compound	symmetry	case	theory	remark	result	experimental value
Cd₃Zn₂Se₃STe	Cm, monoclinic	[010] axis strained uniaxially by +1%	PBEsol	-	cell volume per atom 26.0 A^3/atom	-
BaSrCo2Ga2Sn4	Amm2	-	PBEsol	-	frequency of the lowest Γ-point optical mode (negative values denote imaginary frequencies) 50.28 cm^-1	-
rhombohedral Bi	-	[1-100] axis strained uniaxially by +3%	r2SCAN	-	average Poisson strain -1.317 %	-
Cu₂SiS₂Se	Imm2, orthorhombic	-	PBEsol	-	E_f -0.43 eV per atom	-
B3 AlAs	-	-	PBEsol+SOC	-	cell volume per atom 22.9 A^3/atom	volume = 22.67 Å³/atom (diffraction)
ZrNi2Si2	I4/mmm	+2.4% biaxial strain in the (001) plane, other dimensions held	TM	-	computed band gap 0.00 eV	-
PbHgS₂	P2₁/m, monoclinic	same cell size and shape as PbSnS₂	r2SCAN+rVV10	-	⟨d_NN⟩ 2.665 Å; ⟨d_NN⟩ (Hg site, 3-fold coordination) 2.600 Å	-
MgBe₅S₂Te₄	P3m1, trigonal	-	PBEsol	-	orientationally averaged effective hole mass (harmonic average) 0.417 m₀; shear modulus (VRH average) 29.74 GPa; VRH Young's modulus 76.72 GPa; elastic tensor component C11 107.4 GPa; elastic tensor component C12 36.95 GPa	-
Al3P2As	C222	-	r2SCAN+SOC	-	electron effective mass m* 0.31 m₀	-
cubic elpasolite Cs₂NaYF₆	-	-	HSE06@PBE	-	computed lowest direct band-gap energy E_dir 9.363 eV	-
ZnCdSn₃O₈	Cm, monoclinic	+1.5% uniaxial deformation along [010], cell otherwise fixed	r2SCAN+D3(BJ)-ATM	-	average electronic part of the relative permittivity 3.990; static refractive index n(0) averaged over directions 1.998	-
Au₃InAl₂	P4/mmm, tetragonal	-	PET-OMat-S (machine-learned potential)	doubtful: it relaxed to a cell whose proportions differ from the given one's by over 8%	cell volume per atom 18.4 A^3/atom	-
Ti₆TaMoGe₄	C2/m, monoclinic	-	LAK	-	average DOS within approximately ±0.4 eV of the Fermi level 0.682 states/eV per atom	-
SrTi2N3	Immm	-	PBEsol	-	E_f -1.60 eV per atom	-
Pt₅Cd	P4/mmm, tetragonal	-	OFR2	-	cell volume per atom 15.6 A^3/atom	-
Sc₂Ti₂O₇	C2/m, monoclinic	-	r2SCAN	without LO-TO splitting	highest-frequency Γ mode without LO–TO splitting 886 cm^-1	-
Pb₂H₂O₂ClBr	P3m1, trigonal	-	SCAN0	-	computed lowest direct band-gap energy E_dir 5.140 eV	-
InAlPSb	Pmc2₁, orthorhombic	-	LDA	-	computed band gap 0.59 eV	-
CaSc2Au3	P4/mmm	-	rSCAN	-	average DOS within approximately ±0.2 eV of the Fermi level 0.661 states/eV per atom	-
Zr₅C₂N₃	P-6m2, hexagonal	-	HSE06	-	cell volume per atom 12.6 A^3/atom	-
W₈Hg	I4/mmm, tetragonal	[001] axis strained uniaxially by +2.4%	SG4	-	cell volume per atom 16.3 A^3/atom	-
W₅Mo₃	P-4m2, tetragonal	-	PBEsol	doubtful	average DOS within approximately ±0.2 eV of the Fermi level 0.463 states/eV per atom	-
Ba2Au2Sn	Immm	-1.5% biaxial strain in the (100) plane	r2SCAN+SOC	-	cell volume per atom 29.9 A^3/atom	-
MgSc₃Ru₂	P4/mmm, tetragonal	-	AM05	-	average DOS within approximately ±0.2 eV of the Fermi level 0.600 states/eV per atom	-